Simulation summary

orthorhombic BaSiO3, (001) plane strained biaxially by +2.4% by r²SCAN → optical transition energy (median) 11.80 eV, mean biaxial stress (tension positive) 3.038 GPa
S2 Sb2 Se1 [Immm] by r²SCAN (remark: doubtful: the gap is so narrow that the bands may be crossed or inverted) → calculated energy gap 0.06 eV [expt.: S2 Sb2 Se1 (alloy, Pnma): band gap 1.42 eV (film, optical transmission)]
Cd1 Mn1 O3 [I4/mcm], fixed CdTiO3 cell by GGA-PBEsol → magnetic moment per atom 0.60 Bohr magnetons per atom
Ca1 Mn1 P2 Rh1 [I-4m2] by MACE-MPA-0 (machine-learned potential) → elastic stiffness c44 58.20 GPa, Poisson's ratio (Hill) 0.215, polycrystalline longitudinal sound velocity 5.515 km/s, transverse elastic wave velocity in the polycrystal 3.324 km/s, Debye temperature (elastic) 437.6 K
Er1 Nb1 O6 Pb2 [Fm-3m] by GGA-PBEsol → crystallographic density D_x 8.947 g/cm3, average nearest-neighbour interatomic distance 2.186 Å, unit cell dimension a 8.301 Å, average Pb-site bond length (12 nearest neighbors) 2.937 Å
Bi2 Se3 [P31c] by revM06 → calculated minimum direct band gap 2.530 eV [expt.: Bi2 Se3 (tetradymite, R-3m): band gap 0.27 eV (298 K)]
ordered Hf0.8Zr0.2Se1.6Te0.4 [P3m1], under 6 GPa by HSE06 → calculated energy gap 0.00 eV
Li1 Te2 Yb1 [P4/mmm] by HSE06 → V/N 27.3 A^3/atom
HfZr3Se6Te2 [P3m1], at 1.5 GPa by r²SCAN+D3(BJ) → unit cell dimension a 3.789 Å, c 24.71 Å, crystallographic density D_x 6.385 g/cm3, average nearest-neighbour interatomic distance 2.705 Å, shortest Zr–neighbor distance in the first coordination shell 2.656 Å, maximum distance from Zr to its first-shell neighbors 2.891 Å
Ge2 H4 O2 S1 Se1 [Pc] by HSE06+BSE → binding energy of the lowest zero-momentum exciton 0.606 eV, real part of the complex refractive index at 589 nm with excitonic effects 2.330
Ca1 O2 Zn1 [Pmmn], (001) plane strained biaxially by -2.4% by vdW-DF2 → electron effective mass 0.34 mₑ
Fe3 Ru1 Ta4 [P4/mmm] by GGA-PBEsol → magnetic moment per atom 0.41 Bohr magnetons per atom
Au7Ni [I4/mmm] by PET-OMat-S (machine-learned potential) → incompressibility 141 GPa
Ni1 Pd1 Pt1 Si3 Zr3 [P-62m] by GGA-PBEsol → V/N 16.0 A^3/atom
Mo1 Nb2 Ni1 Ti2 [P4mm], (110) plane strained biaxially by -1.5% by r²SCAN → V/N 15.7 A^3/atom
O6 Pb3 W1 [Fm-3m], under 3 GPa by vdW-DF → calculated energy gap 0.28 eV
RbFeO6I [P312], at 5 GPa by GGA-PBEsol → magnetic moment per atom 0.22 Bohr magnetons per atom
Ni2 Re1 Rh5 [I4/mmm] by r²SCAN → magnetic moment per atom 0.23 Bohr magnetons per atom
La2 Si3 V2 [C2/m] by PET-OMat-S (machine-learned potential) (remark: without LO-TO splitting) → highest optical phonon frequency at Γ 413 cm-1
Co2NiIr2Al5 [P1], P1 order by r²SCAN → crystallographic density D_x 9.379 g/cm3, average nearest-neighbour interatomic distance 2.470 Å, unit cell dimension a 6.496 Å, cell length b 6.503 Å, c 6.539 Å
Al2 Bi2 Se5 [P-3m1] by sX-LDA → calculated energy gap 0.00 eV
pyrite LiO2, under 5 GPa by r²SCAN-L → mean density of states in a window of roughly ±0.4 eV centred on E_F 1.178 states/eV per atom
S3 Zr1 [P2_1/m], sheared by +2.25% between the [001] and [010] axes by DD-RSH-CAM → calculated energy gap 2.17 eV [expt.: unstrained S3 Zr1 (monoclinic, P21/m): optical gap 2.17 eV (single crystal, optical transmission)]
Ga4 Gd1 O12 Y3 [Pm] by SevenNet-0 (machine-learned potential) (remark: without LO-TO splitting) → highest optical phonon frequency at Γ 628 cm-1